Computed values

cubic MnTiF6 (space group Fm-3m)
functional: PBEsol+U
volume: 15.5 Å³ per atom

ZnNiSb (space group F-43m)
functional: GGA-PBEsol
volume: 16.7 Å³ per atom

monoclinic ordered CdSiP0.5Sb0.5As (space group C2), uniaxial [010] strain of +1%
functional: HSE06
volume: 24.8 Å³ per atom

cubic ordered Ba0.75Ca0.25O (space group Pm-3m)
functional: PET-OMAD-S (machine-learned potential)
volume: 19.4 Å³ per atom

orthorhombic W3Fe (space group Cmmm)
functional: r²SCAN+rVV10
volume: 14.8 Å³ per atom

tetragonal SrRh2B2N (space group I4/mmm)
functional: r²SCAN
volume: 12.5 Å³ per atom

tetragonal ordered CaIn0.5Ga0.5N (space group P4mm), at 3 gigapascals
functional: HSE06
volume: 16.5 Å³ per atom

trigonal TiV3C2 (space group P3m1)
functional: GGA-PBEsol
volume: 11.0 Å³ per atom

HfZr2Au (space group P4/mmm)
functional: WC
volume: 20.6 Å³ per atom

monoclinic ordered In0.25Ga0.25Al0.5N (space group Cm)
functional: PET-OMAD-S (machine-learned potential)
volume: 11.9 Å³ per atom

tetragonal AlB4N5 (space group I-4m2), -1.5% (001) biaxial strain
functional: GGA-PBEsol
volume: 6.5 Å³ per atom

trigonal ordered Ga0.5Al0.5Se0.5S0.5 (space group P3m1), -3% (0001) biaxial strain
functional: LDA
volume: 21.7 Å³ per atom

BaZn2GaSn (space group I4mm)
functional: GGA-PBEsol
volume: 23.0 Å³ per atom

orthorhombic NbIr2 (space group Cmcm)
functional: r²SCAN
volume: 15.3 Å³ per atom

rhombohedral Ni3Si2 (space group R-3m)
functional: r²SCAN+rVV10
volume: 11.9 Å³ per atom

In2AsPSe8 (space group P1)
functional: vdW-DF-cx
volume: 28.1 Å³ per atom

orthorhombic Nb5Ni (space group Cmmm), at 5 gigapascals
functional: r²SCAN+rVV10
volume: 16.2 Å³ per atom
experimental value: Nb5Ni (Fd-3m) at ambient pressure: volume 16.44 Å³/atom (diffraction)

CuInSb (space group Fmmm)
functional: SG4
volume: 20.0 Å³ per atom

rhombohedral B2NP (space group R3m)
functional: HISS
volume: 8.5 Å³ per atom

tetragonal ScPtPdZn (space group I-4m2)
functional: BLYP
volume: 17.0 Å³ per atom

rhombohedral GeTe (space group R-3m)
functional: r²SCAN+rVV10
volume: 28.4 Å³ per atom
experimental value: GeTe (Fm-3m): volume 26.81 Å³/atom (diffraction)

Ti6Ga2BC (space group C2/m)
functional: GGA-PBEsol
volume: 14.1 Å³ per atom

orthorhombic MoRh2Cu (space group Pmmm)
functional: GGA-PBEsol
volume: 13.4 Å³ per atom

orthorhombic ordered Ba1.5Ca0.5IrAgN (space group Fmmm)
functional: MACE-MPA-0 (machine-learned potential)
volume: 25.2 Å³ per atom